Calculated properties

Compound & Symmetry & System & Theory & Remark & ω_max(Γ) [cm-1] & observed \\
\hline
Ga2AlBAs4 & P3m1 & - & PET-OMAD-S (machine-learned potential) & without LO-TO splitting & 596 & - \\
CdGeCl6 & - & ultrathin sheet, constrained to the CdSiCl6 lattice & DFT (PBE) & without LO-TO splitting & 325 & - \\
Ba2TiSnO6 & Fm-3m & (001)-plane biaxial strain: +1.6%, cell clamped out of plane & DFT (PBEsol) & without LO-TO splitting & 714 & - \\
A15 trivanadium silicide & Pm-3n & under 4 GPa pressure & DFT (PBEsol) & without LO-TO splitting & 365 & - \\
zinc silicon nitride & P-6m2 & - & DFT-LDA & without LO-TO splitting & 754 & - \\
ordered Ge0.25Si0.75 & R3m & (0001)-plane biaxial strain: -3% & Tersoff (force field) & without LO-TO splitting & 553 & Ge0.25Si0.75 (diamond-type random alloy, Fd-3m): highest zone-centre phonon 502 cm⁻¹ (film, 300 K, Raman scattering) \\
CoPdGe2 & P21 & - & PET-OMat-S (machine-learned potential) & without LO-TO splitting & 241 & - \\
SnGeSi2O8 & R3m & - & rigid-ion Morse (force field) & without LO-TO splitting & 1096 & - \\
Ru3HgC & Pm-3m & - & DFT (PBE) & without LO-TO splitting & 437 & - \\
MoReS4 & - & sheet & r2SCAN meta-GGA & without LO-TO splitting & 424 & - \\
Li6CuGa & P-6m2 & - & DFT-LDA & without LO-TO splitting & 469 & - \\
ordered InSe0.5S0.5 & P-6m2 & (0001)-plane biaxial strain: +3% & vdW-DF-cx & without LO-TO splitting & 259 & - \\
ordered Ga0.75In0.25Sb & P-43m & - & revPBE & doubtful; without LO-TO splitting & 194 & - \\
Zn3InAlO6 & R3m & +2% uniaxial deformation along [0001], cell otherwise fixed & r2SCAN meta-GGA & without LO-TO splitting & 666 & - \\
alpha-tungsten disilicide & - & (001)-plane biaxial strain: -2.4%, cell clamped out of plane & MACE-MPA-0 (machine-learned potential) & without LO-TO splitting & 438 & WSi2 (I4/mmm): highest zone-centre phonon 450 cm⁻¹ (film, Raman scattering) \\
AuAgBr2 & R3m & - & DFT (PBEsol) & without LO-TO splitting & 132 & - \\